Computed values

Ga2S3 in Imm2, +0.5% biaxial strain parallel to (001) by DFT-PBEsol => minimum optical phonon frequency ω_min at the Γ point (imaginary modes negative) 77.09 1/cm
MnFe2Al3 in P4/mmm by PBEsol+DMFT => largest persistent d-electron local moment in the paramagnet 2.132 μB, largest instantaneous d-shell moment m_inst 2.661 μB
Pb6S2TeSe3 in Amm2 by hybrid DFT (HSE06) => formation energy from the elements -0.54 eV/atom
In2AgCa in R3m by PET-OMAD-S (machine-learned potential) (remark: without LO-TO splitting) => top zone-centre optical mode 173 1/cm
Cu3As in Pm-3m by HSEsol => computed Eg^dir 1.528 eV
Hg7Se3Te4 in R3m by rMS-RPBEl (remark: doubtful: it includes the strain energy of another functional's geometry) => formation energy from the elements -0.18 eV/atom
ordered Ba2Sn0.5Ge0.5Se0.5S3.5 in P1 by DFT-PBEsol => volume per atom 28.1 Å3/atom
InLaZn2Si in I4mm by PET-OMat-S (machine-learned potential) => C44 19.45 GPa, VRH Poisson's ratio 0.336, vL (polycrystal) 3.925 km s⁻¹, transverse sound velocity vt of the polycrystalline aggregate 1.952 km s⁻¹, Debye temperature derived from elastic moduli 235.8 K
Y2LuAlS6 in R3 by DFT (LDA) => formation energy from the elements -1.90 eV/atom
Ca3S2Te in P-3m1, -0.75% biaxial strain parallel to (0001) by DFT (r2SCAN) => perpendicular strain ε⊥ along the (0001) normal 0.535 %
Be3HgS2Se2 in Pmm2, +0.8% biaxial strain parallel to (001) by DFT-PBEsol => volume per atom 18.1 Å3/atom
Ga2Al2N3P in Cm by PET-MAD-S 1.6 (machine-learned potential) => Hill-averaged shear modulus GH 87.72 GPa, VRH-averaged elastic modulus E 222.1 GPa, highest Γ-point phonon frequency of the simulation cell 644.4 1/cm, formation energy referenced to the Cm phases of Ga4N3P and Al4N3P -29.42 meV per atom, VRH Poisson's ratio 0.266, HV (empirical estimate) 13.25 GPa
ordered Ta0.5Nb1.5V3Al in R3m by DFT (r2SCAN) => mass per unit volume 7.470 g/cc, mean distance to the closest neighbouring atom 2.620 angstrom, lattice constant a 4.908 angstrom, unit-cell edge length c 26.19 angstrom, average nearest-neighbor distance around Nb (CN = 16) 2.999 angstrom, average nearest-neighbor distance around Ta (CN = 16) 2.994 angstrom
NaScSe2 in P-3m1 by DFT-PBEsol => formation energy from the elements -1.57 eV/atom
Ti2CN4 in P-3m1 by DFT-PBEsol => Debye temperature derived from elastic moduli 420.9 K
NbNiTe in P3m1, lattice fixed to that of NiSbTe by hybrid DFT (HSE06) => computed Eg 0.00 eV
TaGaO4 in F-43m by MACE-MPA-0 (machine-learned potential) => formation energy from the elements -2.53 eV/atom
TaP2 in Immm by DFT (r2SCAN) (remark: doubtful) => electron-phonon resistivity at 300 K 45.5 μΩ-cm
Y2Se3 in C2/m by DFT-PBEsol => Hill-averaged shear modulus GH 28.79 GPa, VRH-averaged elastic modulus E 70.89 GPa, VRH Poisson's ratio 0.231, vL (polycrystal) 4.074 km s⁻¹, transverse sound velocity vt of the polycrystalline aggregate 2.409 km s⁻¹
GaCoFeV in F-43m by DFT-PBEsol (remark: without LO-TO splitting) => top zone-centre optical mode 258 1/cm
ε-Ag3Sn in Pmmn by DFT (r2SCAN) => formation energy from the elements 0.02 eV/atom; vs experimental value: formation enthalpy = -18.76 kJ/mol (298.15 K, solid-state EMF at 327-427 K)
Be2SSe in P-4m2, -1.6% uniaxial strain along [110] by GLLB-SC => computed Eg^dir 4.248 eV
gamma-Ge3N4 by PBEsol+D3(BJ) => volume per atom 9.8 Å3/atom
ordered Sc0.25Ga0.25Al0.5N in P-42m, uniaxially strained by -4.5% along [001], zero transverse strain by AM05 => elastic strain energy 17.77 meV per atom, uniaxial stress σ (positive in tension) -10.96 GPa
Zr3HfO in Pm-3m by hybrid DFT (HSE06) (remark: doubtful: it includes the strain energy of another functional's geometry) => formation energy from the elements -1.14 eV/atom
ordered CuAl0.5Ga0.5Te2 in I-4 by DFT (r2SCAN) => mass per unit volume 5.568 g/cc, mean distance to the closest neighbouring atom 2.593 angstrom, lattice constant a 6.038 angstrom, unit-cell edge length c 12.01 angstrom, average nearest-neighbor distance around Al (CN = 4) 2.641 angstrom, average nearest-neighbor distance around Ga (CN = 4) 2.649 angstrom
MgLaZn2Ga in I-4m2 by TM => volume per atom 20.2 Å3/atom
ordered Mg0.25Zn0.75S in P-4m2 by WC => formation energy from the elements -0.97 eV/atom
HgCdBeS3 in Cm by DFT-PBEsol => transverse sound velocity vt of the polycrystalline aggregate 2.142 km s⁻¹, Debye temperature derived from elastic moduli 260.5 K
Zn2GeO4 in I-42m, on the lattice of Zn2SiO4 by DD-r²SCANH => computed Eg 5.59 eV; vs experimental value: unstrained Zn2GeO4 (R-3): band gap = 4.9 eV (300 K)
RuNb2 in P4/mmm by GAM => minimum optical phonon frequency ω_min at the Γ point (imaginary modes negative) 105.7 1/cm
ordered TiW0.5Mo0.5C2 in P2/m by AM05 (remark: doubtful: it includes the strain energy of another functional's geometry) => formation energy from the elements -0.49 eV/atom